calcite CaCO₃; r2SCAN+D3; volume 12 Å³/atom [experiment: volume 12.27 Å³/atom (diffraction)]
Bi3O4Cl (C2/c); MS2; volume 19 Å³/atom [experiment: volume 18.66 Å³/atom (293 K, diffraction)]
Co₂SiO₄ (Pnma); PBE+D3 (remark: D3 may have made this false); volume 10 Å³/atom [experiment: volume 10.62 Å³/atom (diffraction)]
Re₂P (Pnma); PBE+D3; volume 14 Å³/atom [experiment: volume 13.62 Å³/atom (diffraction)]